Calculated properties

Calculations on tetragonal KLaTi2O6 (No. 123) with MACE-MPA-0 (machine-learned potential) yield a softest optical mode frequency at q = 0 (negative if unstable) of -73.35 cm^-1.
Calculations on monoclinic Au3In2Ag (No. 12) (under 6 GPa pressure) with r2SCAN meta-GGA yield a density of states within about 0.2 eV of the Fermi energy of 0.259 states/eV per atom.
Calculations on monoclinic HfPtTe4 (No. 10) (under 1 GPa pressure) with rVV10 yield a density of states within about 0.2 eV of the Fermi energy of 0.411 states/eV per atom.
With GLLB-SC, we obtain for rhombohedral InGaO3 (No. 161) a calculated Eg^dir of 3.723 eV. In experiments on InGaO3 (β-Ga2O3 type, C2/m), the band gap is 3.3 eV (approximate).
Calculations on tetragonal KLaNb2O6 (No. 123) (under biaxial strain of +0.5% in the (100) plane) with DFT (PBE) yield an atomic volume of 13.4 Å³/atom.
With DFT (PBE), we obtain for grattarolaite (Fe3PO7) a largest atomic spin magnetic moment of 4.050 Bohr magnetons. As measured, it has an ordered moment of 4.3 μB (rhombohedral, non-centrosymmetric, powder, for Fe).
Calculations on a two-dimensional structure of MoW2S3Se3 with HSE06 hybrid DFT yield a calculated Eg^dir of 2.182 eV.
Calculations on trigonal PbZnSe2 (No. 156) with PET-MAD-S 1.6+D3(BJ) (machine-learned potential) (remark: without LO-TO splitting) yield a highest Γ-point phonon frequency of 210 cm^-1.
With r2SCAN meta-GGA, we obtain for LiMnOS (P3m1) (remark: doubtful: the result may owe much to the strain of another method's geometry) a magnetic moment per atom of 0.85 μB per atom.
With DFT (PBEsol), we obtain for TiSiC2 (P3m1) (P3m1 order with 38% unlike pairs) an effective mass of electrons of 0.86 m0.
Calculations on B20 ruthenium monosilicide (under biaxial strain of +2.4% in the (001) plane) with DFT-LDA yield a strain energy Es of 13.66 meV atom⁻¹ and an average in-plane stress (tensile positive) of 6.999 GPa.
Calculations on tetragonal TiTaMoCo9 (No. 99) with SevenNet-0 (machine-learned potential) yield a ΔEf of -0.18 eV per atom.
Calculations on Hf3N2O3 (Cmc21) with WC yield an atomic volume of 13.9 Å³/atom.
Calculations on bct indium with SCAN yield an atomic volume of 25.7 Å³/atom. Measurements on In (I4/mmm) find a volume of 26.14 Å³/atom (diffraction).
Calculations on β-gallium selenide (No. 194) with DFT-LDA (remark: doubtful) yield an effective mass of electrons of 0.10 m0. Experiment gives it an electron mass of 0.5 m_e (hexagonal, in the basal plane).
With rigid-ion Morse (force field), we obtain for trigonal ordered Ge0.25Si0.75O2 (No. 143) (under biaxial strain of +1% in the (10-10) plane) a strain energy Es of 2.045 meV atom⁻¹ and an average in-plane stress (tensile positive) of 1.846 GPa.
Calculations on cubic Al3Sn (No. 223) with MACE-MPA-0 (machine-learned potential) yield a ΔEf of 0.21 eV per atom.
With PW91, we obtain for rhombohedral Li8VO6 (No. 148) (under biaxial strain of +1.5% in the (0001) plane) (remark: doubtful) a near-EF spin polarization of 98.94 %.
Calculations on trigonal Sr5Co2V3O14 (No. 164) with r2SCAN meta-GGA yield a magnetic moment per atom of 0.21 μB per atom.
With DFT-LDA, we obtain for β-indium monoselenide (No. 194) ((0001)-plane biaxial strain: -4.5%, cell clamped out of plane) an effective mass of electrons of 0.09 m0. When unstrained InSe (phase not stated) is measured, the electron mass is 0.143 m_e.
Calculations on PbSi2C3 (P63mc) (+3% biaxial strain in the (11-20) plane) with HSE06@PBE yield a calculated Eg^dir of 1.342 eV.
Calculations on cubic aluminum nitride (AlN) (No. 216) (under uniaxial strain of +2% in the [001] direction, other dimensions fixed) with MEAM (force field) yield a strain energy Es of 3.658 meV atom⁻¹ and a σ_uniaxial (tensile > 0) of 5.566 GPa.
With r2SCAN meta-GGA, we obtain for trigonal strontium cerate (SrCeO3) (No. 156) (under biaxial strain of +0.8% in the (0001) plane) a strain energy Es of 1.248 meV atom⁻¹ and an average in-plane stress (tensile positive) of 1.862 GPa.
With PBE+SOC, we obtain for L12 LaSn3 (Pm-3m) (remark: doubtful) a density of states within about 0.2 eV of the Fermi energy of 0.628 states/eV per atom.